{"formula": "Sn₂Se₃Te", "sg": "R3m, No. 160", "xc": "HISS", "calculated band gap [eV]": 0.00}
{"formula": "WS3", "sg": "Pm-3m", "xc": "GFN1-xTB (tight binding)", "calculated band gap [eV]": 0.00}
{"formula": "Ge3O4", "sg": "Pbam", "xc": "r2SCANh", "calculated band gap [eV]": 2.45}
{"formula": "PtCo₄Fe", "sg": "P6/mmm, No. 191", "xc": "mBEEF", "calculated band gap [eV]": 0.00}
{"formula": "TiAg₂MgSe₄", "sg": "I4̄, No. 82", "xc": "PBEsol+SOC", "calculated band gap [eV]": 1.04}
{"formula": "NbHf₄C₄", "sg": "I4/m, No. 87", "xc": "LDA", "calculated band gap [eV]": 0.00}
{"formula": "SnLi₂GeS₄", "sg": "Cm, No. 8", "case": "biaxially strained by -1.5% in the (100) plane", "xc": "SCAN+rVV10", "calculated band gap [eV]": 2.20}
{"formula": "4H-tin disulfide", "case": "uniaxially strained by +1% along [112̄0]", "observed": "unstrained SnS2 (4-layer polytype, P63mc): band gap 2.22 eV (optical absorption)", "xc": "DD-r2SCANH", "calculated band gap [eV]": 2.41}